compound  space group  case  functional  remark  result  measured
CoAuBi3  P2_1/m, monoclinic  -1% (001) biaxial strain  PET-OMat-S (machine-learned potential)  -  E(ε) − E(0) 1.188 meV per atom; average in-plane stress (tensile positive) -0.756 GPa  -
Rb2InBiI6  R-3, rhombohedral  -1.2% (11-20) biaxial strain  DFT (PBEsol)  without LO-TO splitting  top zone-centre optical mode 111 1/cm  -
Nb2InC MAX phase  -  -  DFT (PBEsol)  -  formation energy per atom -0.52 eV/atom  -
Ta2Co  I4/mcm, tetragonal  -2% (110) biaxial strain  r2SCAN+SOC  -  cell volume per atom 15.0 Å³ per atom  unstrained Ta2Co (I4/mcm): volume 15.49 Å³/atom (diffraction)
TiPtSSe3  Pm, monoclinic  -0.75% (100) biaxial strain  HSE06+D3(BJ)  -  theoretical min. direct gap 0.820 eV; E(ε) − E(0) 1.349 meV per atom; average in-plane stress (tensile positive) -1.393 GPa  -
Hf3Se2  I4/mmm  -  rev-vdW-DF2  -  theoretical band-gap energy 0.00 eV  -
In3AlAs3Bi  R3m, rhombohedral  -  MS0  -  cell volume per atom 29.3 Å³ per atom  -
Al2TeSSe  Cc  -  SevenNet-l3i5 (machine-learned potential)  -  isotropic shear modulus μ (Hill approximation) 11.14 GPa; Young's modulus E in the Hill approximation 28.47 GPa; Poisson's ratio (Hill) 0.278; aggregate compressional wave velocity V_P 3.319 km/s; polycrystalline transverse sound velocity 1.840 km/s; θ_D from the mean sound velocity 197.4 K  -